Simulation summary

Task: estimate the DFT (r2SCAN) result for VMoB2 [Amm2].
Answer: theoretical band gap 0.00 eV

Experimentally, unstrained BaF2 (Fm-3m) has a band gap of 10.5 eV.
Q: What does hybrid DFT (HSE06) give for barium fluoride [P4/nmm] ([110] axis strained uniaxially by -1%)?
A: The theoretical band gap is 8.47 eV.

Q: What does BLYP give for Ti$_{2}$RuNiBi$_{2}$ [I$\bar{4}$2d] (+0.8% (001) biaxial strain)?
A: The theoretical band gap is 0.33 eV.

Q: What does hybrid DFT (HSE06) give for Cd2HgMg2S4Se [C2] (C2 order with 61% unlike pairs)?
A: The theoretical band gap is 0.54 eV.

Task: estimate the DFT (LDA) result for Fe$_{5}$Ge [P$\bar{3}$m1] (cell parameters taken from Fe$_{5}$Sn).
Answer: theoretical band gap 0.00 eV

Q: What does hybrid DFT (HSE06) give for titanite-type CaGe2O5 [C2/c]?
A: The theoretical band gap is 4.58 eV.

Q: What does hybrid DFT (HSE06) give for Ni$_{12}$AlSi$_{3}$ [P4/mmm]?
A: The theoretical band gap is 0.00 eV.

Task: estimate the hybrid DFT (HSE06) result for PdGe [F-43m].
Answer: theoretical band gap 0.00 eV

Q: What does GW (G₀W₀@r²SCAN) give for C5OsSe5 [C2/c]?
A: The theoretical band gap is 2.09 eV.

Task: estimate the hybrid DFT (HSE06) result for CsMg4SbAs2 [P4/mmm].
Answer: theoretical band gap 1.57 eV

Task: estimate the mBEEF result for TiRu$_{2}$MoN$_{4}$ [P$\bar{3}$m1] (at a pressure of 12 GPa).
Answer: theoretical band gap 0.00 eV

Q: What does rev-vdW-DF2 give for ordered Sn$_{0.375}$Si$_{0.625}$C [P3m1] (at a pressure of 1.5 GPa)?
A: The theoretical band gap is 0.00 eV.